DFT results

Cd2PtPd2O8 (space group C2/m, #12) by DFT (r2SCAN) → density 7.692 g/cm³, mean distance to the nearest neighbour 2.035 Å, lattice constant a 10.81 Å, lattice constant b 6.109 Å, lattice constant c 5.248 Å, β of the conventional cell 108.7 °
Pt3Ni5 (space group I-4m2) by PET-OMat-S (machine-learned potential) → elastic constant C44 106.2 GPa, Poisson's ratio (Hill average) 0.326, longitudinal speed of sound in a polycrystal 4.719 km/s, transverse speed of sound in a polycrystal 2.397 km/s, elastic Debye temperature 342.6 K
AgAuCl5 (space group C2/m, #12) by SevenNet-0 (machine-learned potential) (remark: doubtful: it relaxed to a cell whose proportions differ from the given one's by over 8%) → energy of formation -0.38 eV per atom
Pt4SnSSe9 (space group P3m1, #156) by GFN1-xTB (tight binding) → volume 18.4 Å³ per atom
CuBaSO (space group Pmmm, #47), uniaxial strain ∥ [001]: +1.5% by PBEsol+DMFT → largest lasting moment of a d shell in the paramagnet 0.009 μB, largest instantaneous moment of a d shell 0.359 μB, mass enhancement of the quasiparticles 1.001
CaF2 (space group Fm-3m), -3% biaxial strain in the (110) plane by SCAN+rVV10 → mean electron mass 0.56 electron masses
BiNiAu5 (space group P4/mmm, #123) by DFT-PBEsol (remark: without LO-TO splitting) → top optical phonon 165 cm⁻¹
NiAl4 (space group I4/m), -1.2% biaxial strain in the (001) plane by DFT-PBEsol → density of states within about 0.2 eV of the Fermi level 0.408 states/eV per atom, energy relative to the unstrained cell 2.504 meV/atom, mean in-plane stress, positive in tension -2.542 GPa
AuCuK2Cl6 (space group I4/mmm, #139), biaxially strained by +1.5% in the (001) plane by r2SCAN0 (remark: doubtful: the step to a band edge, which was taken from another method's bands, may not hold here) → calculated smallest direct gap 1.821 eV
PbMg2O4 (space group C2/m, #12) by DFT (LDA) → energy of formation -2.26 eV per atom
Hg4BeMgSe6 (space group P3m1, #156) by DFT (r2SCAN) → density 6.716 g/cm³, mean distance to the nearest neighbour 2.544 Å, lattice constant a 4.226 Å, lattice constant c 20.93 Å, mean distance from the Hg site to its 4 nearest neighbours 2.651 Å
C6H4ClN3 (space group P-1) by rVV10 → volume 10.4 Å³ per atom [measured: volume 10.63 Å³/atom (100 K, diffraction)]
Co3Ti4 (space group R-3, #148) by DFT-PBEsol → lowest optical phonon at the zone centre (negative if imaginary) 117.5 cm⁻¹
Cu3FeF7 (space group Cmmm, #65) by DFT (r2SCAN) → energy of formation -1.82 eV per atom
AlCo4Nb3 (space group P4/mmm, #123) by DFT (LDA) → calculated band gap 0.00 eV
CsCuC2 (space group P4/mmm) by r2SCAN+D3(BJ) → volume 27.8 Å³ per atom
InZnCsCl6 (space group P312, #149) by SevenNet-0 (machine-learned potential) → elastic constant C44 5.50 GPa, Poisson's ratio (Hill average) 0.341, longitudinal speed of sound in a polycrystal 2.921 km/s, transverse speed of sound in a polycrystal 1.436 km/s, elastic Debye temperature 150.3 K
ZnIrCrTi (space group F-43m, #216), -3% axial strain along [001] at fixed cross-section by DFT-PBEsol → mean distance to the nearest neighbour 2.590 Å, shortest distance from Zn to its first shell of neighbours 2.590 Å, longest distance from Zn to its first shell of neighbours 2.590 Å
Lu2ZnNi2 (space group Immm) by DFT-PBEsol → density of states within about 0.2 eV of the Fermi level 0.584 states/eV per atom
Ru3Ir3Ti2 (space group P-3m1, #164) by DFT-PBEsol (remark: without LO-TO splitting) → top optical phonon 272 cm⁻¹
SiSn (space group F-43m, #216), +1.5% biaxial strain in (111), no Poisson relaxation by GLLB-SC → hole mass (harmonic mean over directions) 0.099 m_e
CdRb2GeSe4 (space group C2, #5) by hybrid DFT (HSE06) → density 4.166 g/cm³, mean distance to the nearest neighbour 2.660 Å, lattice constant a 10.78 Å, lattice constant b 27.58 Å, lattice constant c 7.509 Å, β of the conventional cell 134.0 °
Ti3Pt (space group Pm-3n), +0.75% shear strain between [110] and [001] by DFT (r2SCAN) → mean distance to the nearest neighbour 2.585 Å, shortest distance from Ti to its first shell of neighbours 2.513 Å, longest distance from Ti to its first shell of neighbours 3.086 Å
Zr2GeP3 (space group P-4m2, #115), constrained to the Zr2GeAs3 lattice by DFT (LDA) → calculated band gap 0.00 eV
Ga4ZnLiCo6 (space group I4/mmm, #139), biaxially strained by +0.5% in the (100) plane by SG4 → density of states within about 0.4 eV of the Fermi level 0.908 states/eV per atom
TiCaSrO4 (space group Cmcm, #63), constrained to the SrCaGeO4 lattice by hybrid DFT (HSE06) → calculated smallest direct gap 3.567 eV
NiAuCo3In (space group P-6m2) by DFT (LDA) (remark: doubtful: it includes the strain energy of another functional's geometry) → energy of formation 0.28 eV per atom
A15 Cr3Pt (space group Pm-3n) by PBEsol+DMFT → largest lasting moment of a d shell in the paramagnet 0.551 μB, largest instantaneous moment of a d shell 2.119 μB, mass enhancement of the quasiparticles 1.579
C4H6N4O3S2 (space group P-1, #2), under 2 GPa pressure by DFT (LDA) → mean electron mass 2.66 electron masses
chalcopyrite ZnSiP2 by r2SCAN50 → calculated smallest direct gap 4.101 eV [measured: smallest direct gap 3.03 eV (80 K, thermoreflection)]
ZrHfSi2O8 (space group Cm, #8), constrained to the HfZrTi2O8 lattice by DFT (r2SCAN) → calculated smallest direct gap 4.816 eV
PdIrHf2Si2 (space group P2_1/c, #14) by optPBE-vdW → density of states within about 0.4 eV of the Fermi level 0.459 states/eV per atom